DFT results

At the BEEF-vdW level, CaLaAsSe (space group R3m) (remark: doubtful: it includes the strain energy of another functional's geometry) shows a formation energy of -1.76 eV/atom.
At the DFT-LDA level, SrMg$_{2}$Rh$_{2}$ (space group No. 127) (remark: doubtful: it includes the strain energy of another functional's geometry) shows a formation energy of -0.27 eV/atom.
At the SG4 level, Sr6SSe3Te2 (space group C2/m) shows a formation energy of -1.88 eV/atom.
At the DFT (PBEsol) level, Cs$_{3}$RbGd$_{4}$Se$_{8}$ (space group No. 166) shows a formation energy of -1.75 eV/atom.
At the r2SCAN meta-GGA level, Ag$_{3}$Zn$_{6}$GaB$_{2}$O$_{12}$ (space group No. 23) shows a formation energy of -1.59 eV/atom.
According to HSE06 hybrid DFT, Al$_{2}$AsBi (space group No. 122) has a formation energy of -0.30 eV/atom.
According to PET-OMAD-S (machine-learned potential), Ba$_{2}$SrAu$_{3}$In$_{9}$ (space group No. 42) has a formation energy of -0.49 eV/atom.
According to r2SCAN meta-GGA, HfZrCu$_{6}$ (space group No. 148) has a formation energy of -0.10 eV/atom.
According to PBEsol+D3(BJ), MgBe$_{2}$S$_{3}$ (space group No. 9) (remark: doubtful: it includes the strain energy of another functional's geometry) has a formation energy of -1.24 eV/atom.
At the DFT (PBEsol) level, Pb$_{4}$Sn$_{4}$Se$_{2}$Te$_{5}$S (space group No. 12) shows a formation energy of -0.37 eV/atom.
At the DFT-LDA level, In$_{2}$SbBi (space group No. 122) shows a formation energy of -0.03 eV/atom.
According to BEEF-vdW, Au$_{7}$Zn$_{2}$Ga$_{2}$ (space group No. 44) (remark: doubtful: it includes the strain energy of another functional's geometry) has a formation energy of -0.07 eV/atom.
According to mBEEF, Ni$_{2}$Cu$_{3}$Al$_{5}$ (space group No. 8) (remark: doubtful: it includes the strain energy of another functional's geometry) has a formation energy of -0.46 eV/atom.
According to AM05, Ni$_{2}$CuAl (space group No. 166) (remark: doubtful: it includes the strain energy of another functional's geometry) has a formation energy of -0.07 eV/atom. Experimentally, Ni2CuAl (alloy, Pm-3m) has a formation enthalpy of -155.6 kJ/mol (high-temperature direct reaction calorimetry).
According to DFT-LDA, CuV$_{2}$F$_{12}$ (space group No. 2) (remark: doubtful: it includes the strain energy of another functional's geometry) has a formation energy of -2.77 eV/atom.
At the r2SCAN+SOC level, Pt$_{6}$Ag$_{2}$Zn (space group No. 69) (remark: doubtful: it includes the strain energy of another functional's geometry) shows a formation energy of -0.10 eV/atom.
According to HSE06 hybrid DFT, KPbP (space group No. 186) has a formation energy of -0.32 eV/atom.
At the r2SCAN meta-GGA level, K$_{2}$SiP$_{2}$ (space group No. 72) shows a formation energy of -0.61 eV/atom.
At the HSE06 hybrid DFT level, HfTiS$_{4}$ (space group No. 4) shows a formation energy of -1.44 eV/atom.
At the HSE06 hybrid DFT level, ZrPtGe (space group P63mc) (remark: doubtful: it includes the strain energy of another functional's geometry) shows a formation energy of -1.14 eV/atom.
According to r2SCAN meta-GGA, Lu$_{8}$O$_{8}$H$_{3}$F$_{5}$ (space group No. 160) has a formation energy of -3.50 eV/atom.
At the DFT-LDA level, Cs$_{3}$Tl$_{2}$GaO$_{6}$ (space group No. 12) (remark: doubtful: it includes the strain energy of another functional's geometry) shows a formation energy of -1.52 eV/atom.
At the MS-B86bl level, Sn$_{4}$Se$_{5}$ (space group No. 87) (remark: doubtful: it includes the strain energy of another functional's geometry) shows a formation energy of -0.30 eV/atom.
According to MACE-MPA-0 (machine-learned potential), InAlB$_{4}$N$_{6}$ (space group No. 156) has a formation energy of -0.56 eV/atom.